compound, symmetry, system, theory, remark, result, lab value
HfTiV2Ge2, I4mm, -, LDA, -, calculated E_gap 0.00 eV, -
Ag2InBS4, I-4, -, GGA-PBEsol, -, calculated smallest direct gap 1.245 eV, -
Ta2AuAl, I4/mmm, -, rSCAN, -, volume 16.8 Å³ per atom, -
InGa3PSb3, Amm2, biaxially strained by -1.5% in the (100) plane, TASK, -, threshold energy for strong absorption (10 per micrometer) 2.110 eV; 589 nm reflectivity 35.87 %; index of refraction n for 589 nm light 3.929; index of refraction n for 193 nm light 1.368; Im(ñ) at 193 nm 2.602, -
NpOs2Si2, I4/mmm, -, r2SCAN+SOC, -, average DOS within approximately ±0.2 eV of the Fermi level 0.635 states/eV per atom; largest local magnetic moment (spin contribution) 3.389 μB; maximum absolute site-resolved orbital moment m_orb 1.576 μB, -
MgHg3S4, R3m, -, GGA-PBEsol, -, volume 24.7 Å³ per atom, -
Pb4MgS3Se2, I4mm, +1.5% shear strain between [100] and [001], r²SCAN, "doubtful: the cells may differ in a second way, such as a distortion that only some of them made, so their differences needn't come from the stated change", hole conductivity effective mass (directional harmonic mean) 0.295 mₑ; energy relative to the unstrained structure -1.060 meV atom⁻¹; shearing stress 0.010 GPa, -
VCo2, Immm, at the lattice parameters of VPt2, WC, doubtful, magnetization M 0.66 μB per atom, -
C18H10F3NO6S4, P-1, at 3 GPa, PET-OMat-S+D3(BJ) (machine-learned potential), -, min. optical phonon freq. at Γ (imag. as negative) 37.95 1/cm, -
ScRhCoGe, F-43m, at 15 GPa, r²SCAN, -, volume 13.2 Å³ per atom, -
Mo3CrAl2C2, P3m1, +4.5% shear strain between [1-100] and [11-20], MS-PBEl, -, average DOS within approximately ±0.2 eV of the Fermi level 0.585 states/eV per atom, -
paramontroseite vanadium(IV) oxide, Pnma, -, MACE-MPA-0 (machine-learned potential), doubtful: it relaxed to a cell whose proportions differ from the given one's by over 8%, volume 11.4 Å³ per atom, volume = 11.21 Å³/atom (diffraction)